DFT results

We ran HSE06 with spin-orbit coupling where it matters, at 300 K on GeMoN4 (R3m, no. 160) and found that its hole density-of-states effective mass (HSE06) is 1.35 m0.
When Mo16S31 (R3m, no. 160) is calculated with r2SCAN+rVV10, the ΔH_f is -0.95 eV/atom.
When PtSe2 (P63/m) is calculated with HSE06 hybrid DFT, the calculated direct gap E_g^dir is 0.69 eV, the calculated density is 8.99 g/cm3 and the energy relative to the most stable decomposition products is 80 meV per atom. Measurements on PtSe2 (P-3m1) find a density of 9.53 g/cm³.
We ran HSE06, on the structure from r2SCAN+U on monoclinic wolframite-type cupric tungstate and found that its high-frequency dielectric constant ε_∞ is 5.01. Experiment gives CuWO4 (P-1) an electronic permittivity of 4.5 (along c, fit to index dispersion from interference fringes).
We ran r2SCAN meta-GGA on ordered W0.5Mo0.5S4 (P1, no. 1) and found that its high-frequency dielectric constant ε_∞ is 7.72.
We ran r2SCAN meta-GGA on the (0001) surface of ThNb3O6 (P6322) and found that its surface energy γ is 1.38 J m-2.
We ran Boltzmann equation in PET-MAD, on a structure that the potential relaxed and DFT didn't on PbYCuSe3 (Pnma) (temperature: 300) and found that its MLIP-BTE average phonon linewidth normalized by frequency at 300 K is 13.02 %.
We ran r2SCANh on Mo4Tl2O13 (P63, no. 173) and found that its calculated direct gap E_g^dir is 2.82 eV, its calculated band gap including spin-orbit coupling is 2.76 eV and its calculated density is 5.00 g/cm3.
When CuZnPt2O4 (P2/m) (temperature: 300) is calculated with Boltzmann equation in PET-MAD, on a structure that the potential relaxed and DFT didn't, the proportion of lattice thermal conductivity due to interband phonon tunnelling at 300 K (Boltzmann transport, machine-learned interatomic potential) is 1.38 %, the 4ph share of the total scattering rate of heat-carrying phonons at 300 K (phonon BTE with an ML potential) is 12.7 %, the phonon MFP at 50% of cumulative κ_L at 300 K from the Boltzmann transport equation with an MLIP is 49.9 nm, the lattice contribution to the a-axis thermal conductivity at 300 K (MLFF + BTE) is 10.16 W/m·K, the lattice thermal conductivity along the b axis at 300 K from the Boltzmann transport equation with a machine-learning potential is 15.95 W/m·K and the phonon thermal conductivity along the c axis at 300 K from the BTE with an ML potential is 15.30 W/m·K.
We ran r2SCAN meta-GGA on ScAlO3 (scandium orthoaluminate) (Pbca, no. 61) and found that its calculated density is 3.43 g/cm3, its energy relative to the most stable decomposition products is 35 meV per atom and its cohesive energy (E_coh) is 6.78 eV/atom. When ScAlO3 (perovskite, Pnma) is measured, the density is 4.28 g/cm³.
We ran r2SCAN meta-GGA on NbBeB (P63/mmc) and found that its resistivity ρ at 300 K is 11.6 uOhm cm.
When Ga2InAgAs2S2 (Pmc21, no. 26) is calculated with HSE06 hybrid DFT, the average volume per atom is 23.8 Å^3/atom.
We ran r2SCAN meta-GGA on RuBa2O5 (I4mm, no. 107) and found that its average volume per atom is 17.4 Å^3/atom.
When In3TlS3 (Pnnm, no. 58) (temperature: 300, mass of: Tl, mass: 114.8) is calculated with Boltzmann equation in r2SCAN+rVV10, with Tl's mass set to 114.8, the r2SCAN Boltzmann-transport lattice thermal conductivity κ_lat at 300 K, averaged over x, y and z, with the mass of one element artificially changed is 1.42 W/m·K, the largest principal value of the r2SCAN BTE lattice thermal conductivity tensor at 300 K with the mass of one element artificially altered is 2.28 W/m·K, the smallest principal component of the lattice thermal conductivity tensor at 300 K from the Boltzmann transport equation with r²SCAN and a modified mass for one element is 0.79 W/m·K, the κ_L,max/κ_L,min at 300 K (r²SCAN, BTE, mass of one element modified) is 2.87, the orientationally averaged lattice thermal conductivity κ_l at 300 K with monoisotopic elements and mass substitution on one species (Peierls–Boltzmann equation, r2SCAN) is 1.43 W/m·K and the average frequency-normalised phonon broadening at 300 K from Boltzmann transport in r2SCAN with a modified mass for one element is 2.47 %.
When Na3SbSe3 (P213, no. 198) is calculated with r2SCAN+rVV10, the total magnetic moment per atom is 0.00 Bohr magnetons per atom.
We ran r2SCAN+rVV10 on ordered Cs1.5Rb0.5PbGe (I-42d, no. 122) and found that its rigidity modulus is 8 GPa and its Young's modulus is 20 GPa.
When a (301)-oriented surface of WSiO5 (Pnma, no. 62) is calculated with r2SCAN meta-GGA, the VBM depth below vacuum is 8.27 eV.
When the (110) surface of Cd3Zn2TeSe4 (Imm2) is calculated with r2SCAN+rVV10, the surface energy γ is 0.58 J m-2.
We ran r2SCAN meta-GGA on ordered Sn0.125Ge0.75Si0.125 (I-42m, no. 121) and found that its calculated band gap is 0.20 eV.
When OF7P (Pmn21, no. 31) is calculated with r2SCAN+rVV10, the total magnetic moment per atom is 0.00 Bohr magnetons per atom.
We ran HSE06 hybrid DFT on PF3 (phosphorus(III) fluoride) (Pna21, no. 33) and found that its calculated band gap is 7.04 eV.
When Mn3Mo2Ge3 (P63/mcm, no. 193) is calculated with r2SCAN meta-GGA, the Δω = ω(compressed) − ω_0 of the highest Raman-active mode at 1% linear compression is 15.5 cm^-1.
We ran r2SCAN meta-GGA on AlNaSi3As2 (R3m, no. 160) and found that its average volume per atom is 22.9 Å^3/atom.
We ran GW (G0W0@r2SCAN) on NdOF (neodymium oxide fluoride) (Pnma, no. 62) (start: r²SCAN) (remark: 4f levels left out) and found that its calculated band gap is 7.39 eV.
When AlMgLiP2 (I-4, no. 82) is calculated with r2SCAN, of the electrons alone, at long wavelengths, the birefringence is 0.010 and the optical index n is 2.609.
We ran HSE06 with spin-orbit coupling where it matters, at 300 K on ordered Ga0.75Al0.25Sb0.5As0.5 (P-4m2, no. 115) (carriers: holes) and found that its hole density-of-states effective mass (HSE06) is 0.21 m0.
We ran r2SCAN+U on MoAlY2O6 (P21/c, no. 14) (remark: without LO-TO splitting) and found that its highest-frequency Γ mode without LO–TO splitting is 702 cm^-1.
When Ga7BN8 (Cm) is calculated with r2SCAN meta-GGA, the lattice contribution to the thermal conductivity at 300 K, maximized over direction (Boltzmann equation, r2SCAN functional) is 52.97 W/m·K.
We ran HSE06 hybrid DFT on Pd2BeS3 (P-4m2, no. 115) and found that its calculated direct gap E_g^dir is 1.39 eV.
We ran r2SCAN meta-GGA on ordered Zr0.5Ti0.5N (I41/amd, no. 141) and found that its ΔH_f is -1.88 eV/atom.
When alpha-bismuth tetratitanate is calculated with r2SCAN meta-GGA, the average volume per atom is 12.3 Å^3/atom. As measured, it has a volume of 12.20 Å³/atom (diffraction).
When GaOsWLi (F-43m, no. 216) is calculated with r2SCAN meta-GGA, the ΔH_f is -0.19 eV/atom.